DFT results

C6H3F3 in C2/c (under 2 GPa pressure) was studied in rVV10, where its V/N equals 9.5 Å3/atom. When C6H3F3 (C2/c) at ambient pressure is measured, the volume is 11.65 Å³/atom (233 K, diffraction).

NbW6 in C2/m was studied in MACE-MPA-0 (machine-learned potential), where its V/N equals 16.3 Å3/atom.

HfTiNbSn in P4mm (biaxially strained by -1.6% in the (001) plane) was studied in PET-OMAD-S (machine-learned potential), where its V/N equals 18.7 Å3/atom.

Fe7Ge in I4/mmm was studied in PET-OMat-S (machine-learned potential), where its V/N equals 11.6 Å3/atom.

Within PET-OMat-S (machine-learned potential), AlW4 in I4/m is found to have a V/N of 15.9 Å3/atom.

RbK4CuAs2 in R-3m was studied in PET-MAD-S 1.6 (machine-learned potential), where its V/N equals 31.3 Å3/atom.

Within r2SCAN meta-GGA, BiSbSTe2 in Imm2 is found to have a V/N of 30.5 Å3/atom.

Cd3SbBr3 in Pm-3m (biaxially strained by -1.2% in the (111) plane) was studied in DFT (PBEsol), where its V/N equals 27.3 Å3/atom.

Within r2SCAN meta-GGA, SbB3N4 in Cm is found to have a V/N of 9.9 Å3/atom.

Within DFT (PBEsol), LaMnSiN in P4/nmm (alternating spin-up and spin-down (001) planes) is found to have a V/N of 15.2 Å3/atom.

Cs2RbTl3I6 in C2/m (biaxially strained by -2.4% in the (001) plane) was studied in HSE06 hybrid DFT, where its V/N equals 49.7 Å3/atom.

FeCo4Ga in C2/m was studied in DFT (PBEsol), where its V/N equals 11.0 Å3/atom.